DFT results

Compound & Symmetry & Case & Method & Result & measured \\
\hline
TiAu2 & I4/mmm & - & TM & average DOS within approximately ±0.2 eV of the Fermi level 0.503 states/eV per atom; average Fermi velocity 2.678 10⁵ m/s; spin polarization near the Fermi level 42.04 %; largest atomic spin magnetic moment 0.317 μ_B & - \\
YNiO2 & P4/mmm & on the lattice of LaNiO2 & HISS & average DOS within approximately ±0.2 eV of the Fermi level 0.031 states/eV per atom; spin polarization near the Fermi level 71.24 % & - \\
ScMnPd4 & F-43m & - & PBEsol & average DOS within approximately ±0.2 eV of the Fermi level 0.596 states/eV per atom; spin polarization near the Fermi level -28.17 %; largest atomic spin magnetic moment 4.118 μ_B & - \\
α-cobalt & P6_3/mmc & - & WC & average DOS within approximately ±0.2 eV of the Fermi level 0.847 states/eV per atom; average Fermi velocity 3.696 10⁵ m/s; spin polarization near the Fermi level -59.70 %; largest atomic spin magnetic moment 1.628 μ_B & ordered moment = 1.71 μB (powder, for Co) \\